Compound; Symmetry; Case; Functional; Remark; Result; lab value
PtPdSi2; Pmn21; -; PBE; -; DOS near EF (about ±0.4 eV) 0.275 states/eV per atom; -
orthorhombic B₄Al₄P₆SbAs; Imm2; -; PET-OMAD-S+D3(BJ) (machine-learned potential); -; "polycrystalline longitudinal elastic wave velocity vl 7.216 km s⁻¹; transverse wave speed cT in a polycrystalline solid 3.954 km s⁻¹; Debye temperature from elastic constants 517.8 K"; -
monoclinic Ga₂NAs; Cm; neutral V_As defect (site 1 of 4), supercell of 32 atoms; r²SCAN+D3(BJ)-ATM; doubtful; DOS near EF (about ±0.4 eV) 0.109 states/eV per atom; -
cubic K₃Li; Fm3̄m; -; PBEsol; -; "crystallographic density Dx 0.937 g/cm^3; nearest-neighbor distance averaged over all atoms 4.151 Å; cell parameter a 9.586 Å; mean bond length at the K site for 8-fold coordination 4.151 Å; mean bond length at the Li site for 8-fold coordination 4.151 Å"; -
rhombohedral GaBAsSb; R3m; (112̄0)-oriented surface, thickness t = 7.7 Å; PBEsol; -; IP 4.88 eV; -
Bi4PO4Cl; C2/m; -; PBE; -; mean bond length at the Bi site for 3-fold coordination 2.327 Å; -
monoclinic MgCdCl₂Br₂; Cm; -; PET-OMAD-S+D3(BJ) (machine-learned potential); without LO-TO splitting; highest phonon wavenumber at q = 0 (without LO–TO splitting) 287 cm⁻¹; -
Fe2Co2Ni; Imm2; -; EAM (force field); -; volume per atom 11.3 Å^3/atom; -
orthorhombic Pt₂Pd₂Al₃Zn; Fmm2; -; PBE; -; DOS near EF (about ±0.4 eV) 0.370 states/eV per atom; -
rhombohedral In₃Al₂P₃As₂; R3m; -; r²SCAN+D4; -; harmonic mean of the directional hole effective masses 0.206 m0; -
Pb2TeSe; -; sheet; PET-OMAD-S (machine-learned potential); doubtful: the cell and its end members may not have kept one structure; ΔE_mix vs. isostructural 2D PbSe and 2D PbTe 18.46 meV atom⁻¹; -
trigonal LuF₃; P3̄c1; (0001)-oriented surface, thickness t = 6.8 Å; PBEsol; -; E_vac − E_CBM 2.08 eV; -
monoclinic TiGeO₄; C2/c; vanadium atom occupying a titanium lattice site, substituted fraction x = 1/4; PBEsol; doubtful: it relaxed to a cell whose proportions differ from the given one's by over 8%; "net magnetic moment of the simulation cell (spin only) 1 μ_B; highest spin moment of any atom 0.960 μ_B"; -
h-MgO; P63/mmc; (0001) surface, 8.5 Å film; r2SCAN; doubtful: it includes the strain energy of another functional's geometry; γ_surf 1.02 J/m²; MgO (Fm-3m): mean surface energy 1 J/m² (298 K)
Ga3Al5N8; Cm; Zn substituting for Ga (site 1 of 3), 1 in 6; LDA; -; "cell parameter a 20.95 Å; cell length b 3.113 Å; cell length c 5.389 Å; average bond length at the dopant site (4 nearest neighbors) 1.979 Å; ΔV_atom/V_atom 0.285 %"; -
rhombohedral Al₅P₄As; R3m; neutral V_P defect (site 1 of 4), pure-element reservoirs, 30-atom supercell; MACE-MPA-0+D3(BJ) (machine-learned potential); -; ΔEf 3.65 eV; -
CdHg2Te3; Imm2; (010) surface, 6.9 Å film; SevenNet-0 (machine-learned potential); -; γ_surf 0.10 J/m²; -
monoclinic Mg₃SnPb₂S₃Se₃; Cm; -; PBE; -; "crystallographic density Dx 5.492 g/cm^3; nearest-neighbor distance averaged over all atoms 2.771 Å; cell parameter a 6.969 Å; cell length b 12.07 Å; cell length c 7.136 Å; β (conventional cell) 109.0 deg"; -
Si-II; -; -; RPBE; -; volume per atom 15.6 Å^3/atom; Si (Fd-3m): volume 20.02 Å³/atom (298 K, diffraction)
trigonal Co₂Ta₃Nb₃S₁₂; P321; -; PBE; -; DOS near EF (about ±0.4 eV) 0.476 states/eV per atom; -
sulvanite-type Cu₃TaSe₄; -; -; r2SCAN; -; effective mass of electrons 1.06 m0; -
FeNiB2; Amm2; (010) surface, 8.4 Å film; BLYP; -; net spin moment 0.25 μ_B/atom; -
monoclinic GaAlSiO₅; Pc; -; MACE-MPA-0 (machine-learned potential); -; formation energy from the elements -2.73 eV atom⁻¹; -
trigonal Mo₃ReS₇Te; P3m1; -; r²SCAN+rVV10+SOC; -; DOS near EF (about ±0.4 eV) 0.177 states/eV per atom; -
wurtzite LiBr; -; neutral Brᵢ defect, Li-rich environment, 36 atoms per supercell; r2SCAN; -; ΔEf 5.14 eV; -
orthorhombic Mg₄ZnO₅; Immm; -; PBE; -; "cell parameter a 3.019 Å; cell length b 4.263 Å; cell length c 15.08 Å; crystallographic density Dx 4.151 g/cm^3; nearest-neighbor distance averaged over all atoms 2.122 Å; mean bond length at the Zn site for 6-fold coordination 2.156 Å"; -
Sb₂SeTe₂; -; isolated sheet; HSE06; doubtful; IP 5.44 eV; -
InAs; I-4m2; -; RPBE+D3; -; computed energy band gap 0.00 eV; InAs (phase not stated): band gap 0.36 eV (typical value)
tetragonal In₂WO₆; P4₂/mnm; (001)-oriented surface, thickness t = 19.3 Å; PBEsol; doubtful: it includes the strain energy of another functional's geometry; γ_surf 1.23 J/m²; -
L12 AgPd₃; -; -; PBE; doubtful; alloy formation energy referenced to the Fm3̄m phases of silver and palladium -12.56 meV atom⁻¹; -
trigonal MgCd₂ZnS₄; P3m1; (112̄0)-oriented surface, thickness t = 4.0 Å; HSE06@PBE; -; computed energy band gap 3.82 eV; -
orthorhombic CdHg₄Te₅; F222; Cu_Hg defect (site 1 of 2), substituted fraction x = 1/12; r2SCAN; -; computed ε(lowest unoccupied) − ε(highest occupied) 0.000 eV; -